Computed values

[DFT-r2SCAN] In2AlSb3 in I-4m2, (100) surface, 6.8 Å film: mean distance to the closest neighbouring atom = 2.761 Å, separation of the film's two opposite outermost atomic planes = 5.195 Å, minimum nearest-neighbour distance = 2.666 Å
[DFT-PBE] NiAs-type PtSb in P63/mmc, (10-10) surface, 7.3 Å film: surface formation energy = 0.59 J m-2
[DFT-PBE] AgLi2P in P63/mmc, no. 194, (0001) slab, 11.5 Å thick film: electron work function = 2.07 eV
[DFT-PBEsol] dhcp Co in P63/mmc, no. 194, (0001) slab, 13.9 Å thick film: electron work function = 5.10 eV; vs observed: Co (hcp, P63/mmc): work function 5.1 eV ((0001) face, 300 K, photoemission)